Simulation summary

| compound | symmetry | case | theory | remark | result | observed |
|---|---|---|---|---|---|---|
| In3I2Br | P-6m2 | - | PET-OMAD-S (machine-learned potential) | - | lowest zone-center optical phonon frequency (negative if imaginary) 31.63 cm-1 | - |
| Sr3Hf2SnO9 | P-3m1 | -1.6% biaxial strain in the (0001) plane | PBEsol | - | volume per atom 13 A^3/atom | - |
| SnGe3S2Se2 | Imm2 | at 0.5 GPa | PBE | - | volume per atom 23 A^3/atom | - |
| ordered Mg0.5Zn0.5O | P-4m2 | +1.5% biaxial strain in the (001) plane | PET-OMat-S (machine-learned potential) | - | elastic strain energy 1.917 meV atom⁻¹; mean in-plane stress (negative in compression) 1.658 GPa | - |
| NaLaPb2O6 | Amm2 | - | vdW-DF-cx | - | formation energy from the elements -1.7 eV/atom | - |
| TbNi4Si | Cmmm | -0.5% biaxial strain in the (001) plane | PBE | - | a-axis lattice constant 5.051 Å; b-axis lattice constant 8.134 Å; c 3.973 Å; density 8.583 g/cm^3; mean nearest-neighbour (NN) spacing 2.445 Å; shortest Si nearest-neighbour distance 2.369 Å | TbNi4Si (Cmmm): a = 5.058, b = 8.213, c = 3.948 Å (298 K, powder X-ray diffraction, on the paper's own axes) |
| Zn4SnSiO8 | I-4 | - | rigid-ion Morse (force field) | without LO-TO splitting | ω_max(Γ) 846 cm-1 | - |
| Ni2NH | P-4m2 | - | LDA | - | lowest zone-center optical phonon frequency (negative if imaginary) 151.6 cm-1 | - |
| zirconium(III) nitride (ZrN) | P6_3/mmc | +1.6% biaxial strain in the (0001) plane | r2SCAN | - | lowest zone-center optical phonon frequency (negative if imaginary) 166.2 cm-1 | - |
| rutile hafnium(IV) oxide | P4_2/mnm | - | r2SCAN | doubtful: it includes the strain energy of another functional's geometry | formation energy from the elements -3.8 eV/atom | HfO2 (phase not stated): formation enthalpy = -271.5 kcal/mol (298 K) |
| Ge2Si5C5 | Cm | - | PBE | - | shortest Ge nearest-neighbour distance 2.033 Å; longest Ge bond length in the first coordination shell 2.313 Å | - |
| ordered MgSe0.5Te0.5 | Pmn2_1 | - | SevenNet-0 (machine-learned potential) | - | arithmetic mean of the Voigt and Reuss shear moduli 13.64 GPa; Hill Young's modulus E_H 36.56 GPa; polycrystalline Poisson's ratio ν (Hill average) 0.340; longitudinal wave velocity of the polycrystalline aggregate 4.018 km s⁻¹; isotropic aggregate V_S 1.980 km s⁻¹; Debye temperature from elastic wave velocities 212.0 K | - |
| ordered In1.5Al0.5O3 | Cm | - | PBEsol | - | average first-shell bond length around the In site 2.125 Å | - |
| cristobalite-type germanium(IV) oxide | P4_12_12 | +1% biaxial strain in the (001) plane | MACE-MPA-0 (machine-learned potential) | - | elastic strain energy 0.480 meV atom⁻¹; mean in-plane stress (negative in compression) 0.478 GPa | - |
| Cd2ZnTe3 | I-4m2 | - | HSE06@PBE | - | computed minimum direct energy gap 1.383 eV | - |
| wurtzite SiGe | P63mc | - | GFN1-xTB (tight binding) | - | lowest zone-center optical phonon frequency (negative if imaginary) 62.37 cm-1 | - |